DFT results

Task: estimate the r2SCAN result for the (001) surface of Ag8Zn2Ga in C2/m (12.2 Å film).
Answer: density of states within about 0.2 eV of the Fermi level 0.343 states/eV per atom

Task: estimate the LDA result for a neutral Ge vacancy in Ti6GeSi2 in P31m (54-atom cell, from the pure elements) (remark: doubtful: it includes the strain energy of another functional's geometry).
Answer: formation energy 3.27 eV

Task: estimate the HISS+SOC result for the (010) face of BaMgSi in Pnma (film thickness 7.1 Å).
Answer: ionization potential 3.12 eV

Task: estimate the HSEsol result for a (100) film of lanthanum vanadium trioxide (LaVO<sub>3</sub>) (around 8 angstroms thick, outermost oxygen swapped out for selenium).
Answer: largest spin moment on one atom 1.598 μB

Task: estimate the r2SCAN result for Ba<sub>3</sub>O in Cmme.
Answer: formation energy -1.37 eV per atom

Q: What does r2SCAN+SOC give for the (001) face of Pt<sub>5</sub>B<sub>2</sub> in C2/c (film thickness 11.4 Å)?
A: The work function is 5.52 eV.

Q: What does vdW-DF-cx give for a (010) film of SrLa<sub>5</sub>Ag<sub>6</sub> (approximately 8 Å thick, {110} in cubic notation, with magnesium replacing the outermost silver)?
A: The work function is 2.97 eV.

Task: estimate the PBEsol result for Te at the Br position (next to 2 Lu) in a sheet of LuScS<sub>2</sub>Br<sub>2</sub> (site fraction 1/12).
Answer: net spin moment of the cell 1 μB and largest spin moment on one atom 0.577 μB

Q: What does r2SCAN give for the (11-20) surface of CrIr2Pd in R-3m (4.0 Å film)?
A: The mean distance to the nearest neighbour is 2.466 Å, the distance between the film's outermost nuclei is 2.749 Å and the shortest distance between two atoms is 2.094 Å.

Task: estimate the SevenNet-l3i5 (machine-learned potential) result for the (11-20) face of MgLa<sub>2</sub>MnO<sub>6</sub> in R-3 (film thickness 8.2 Å).
Answer: surface energy 0.95 J/m²

Task: estimate the HSE12 result for GeSi3 in Pmmn.
Answer: computed smallest direct gap 1.493 eV

Task: estimate the BLYP result for the (11-20) face of PdAg in P-6m2 (film thickness 5.6 Å).
Answer: density of states within about 0.2 eV of the Fermi level 0.712 states/eV per atom

Q: What does TM give for BiSbSe2Te in P21/m?
A: The mean electron effective mass is 0.16 electron masses.

Task: estimate the r2SCAN+rVV10 result for VW<sub>2</sub>GeSi<sub>5</sub> in Fmm2.
Answer: density of states within about 0.2 eV of the Fermi level 0.308 states/eV per atom

Task: estimate the LDA result for a sheet of Ni<sub>3</sub>GaTe<sub>2</sub> in P6<sub>3</sub>/mmc (number of layers: 2).
Answer: density of states within about 0.2 eV of the Fermi level 0.636 states/eV per atom

Task: estimate the PBEsol result for Ti<sub>3</sub>ZnAl in Cmcm.
Answer: computed band gap 0.00 eV

Task: estimate the optB88-vdW result for chalcopyrite-type ZGP.
Answer: computed widest gap near the Fermi level 1.024 eV and computed gap between filled and empty levels 1.024 eV
In experiments on ZnGeP2 (I-42d), the band gap is 2.0 eV (single crystal, absorption edge and electroreflectance).

Q: What does vdW-DF-C09 give for a neutral Nb-site vacancy (site 2 of 2) in Hf<sub>2</sub>TaNb<sub>3</sub>C<sub>6</sub> in P-3m1 (48-atom cell, μ<sub>i</sub> = μ<sub>i</sub>(pure element)) (remark: doubtful: it includes the strain energy of another functional's geometry)?
A: The formation energy is 5.56 eV.

Task: estimate the SG4 result for Zr<sub>4</sub>Pt<sub>2</sub>Pd<sub>2</sub>Al<sub>3</sub>Ga in Imm2 (remark: doubtful: it includes the strain energy of another functional's geometry).
Answer: formation energy -0.85 eV per atom

Q: What does SG4 give for Se at the P position (site 2 of 3) in In<sub>3</sub>Ga<sub>4</sub>P<sub>3</sub>As<sub>4</sub> in Cm (site fraction 1/9)?
A: The computed gap between filled and empty levels is 0.000 eV.

Task: estimate the r2SCAN+SOC result for copper(II) oxide (CuO) in P4<sub>2</sub>/mmc.
Answer: density of states within about 0.4 eV of the Fermi level 0.568 states/eV per atom

Q: What does r2SCAN give for the (001) face of lithium monoarsenide (LiAs) in P2<sub>1</sub>/c (film thickness 9.4 Å)?
A: The electron affinity is 2.90 eV.

Task: estimate the r2SCAN result for Mn at the Pt position in PtAuCu<sub>6</sub> in P4/mmm (site fraction 1/4).
Answer: lattice constant a 3.714 Å, lattice constant c 7.386 Å, mean distance from the doped site to its 12 nearest neighbours 2.599 Å and change in volume per atom -0.076 %

Q: What does OFR2 give for a neutral vanadium-site vacancy in Ta<sub>5</sub>VC<sub>3</sub> in P3m1 (36-atom cell, μ<sub>i</sub> = μ<sub>i</sub>(pure element)) (remark: doubtful: it includes the strain energy of another functional's geometry)?
A: The formation energy is 4.57 eV.

Q: What does DD-r2SCANH give for Te at the Cl position (site 1 of 2) in CuGaCl<sub>2</sub>I<sub>2</sub> in P1 (site fraction 1/12)?
A: The computed gap between filled and empty levels is 2.796 eV, the net spin moment of the cell is 1 μB and the largest spin moment on one atom is 0.586 μB.

Task: estimate the r2SCAN result for a neutral Nb-site vacancy in Nb<sub>2</sub>Cr<sub>3</sub>Al in R-3m (24-atom host supercell).
Answer: density of states within about 0.4 eV of the Fermi level 0.755 states/eV per atom

Task: estimate the r2SCAN result for a sheet of SnAt<sub>2</sub> in P6<sub>3</sub>mc (number of layers: 2).
Answer: hole mass (harmonic mean over directions) 1.044 m_e

Q: What does r2SCAN give for K3HSe2O8 in C2/m?
A: The formation energy is -1.37 eV per atom.

Q: What does HSE06 give for the (110) face of PdAg<sub>4</sub>Sn in C2/m (film thickness 7.6 Å)?
A: The work function is 4.31 eV.

Q: What does HSE06 give for the (010) surface of Au2Ag6Sb in Immm (8.7 Å film)?
A: The density of states within about 0.2 eV of the Fermi level is 0.242 states/eV per atom.

Q: What does PBEsol give for neutral O at an interstitial site in Co<sub>5</sub>Ge in Cmmm (36-atom host supercell)?
A: The density of states within about 0.4 eV of the Fermi level is 1.146 states/eV per atom, the spin polarisation near the Fermi level is -36.64 %, the net spin moment of the cell is 36.17 μB and the largest spin moment on one atom is 1.508 μB.

Task: estimate the HSE06 result for Zn15CdS10Te6 in Cm (close pair).
Answer: shortest distance between the two Cd atoms 3.941 Å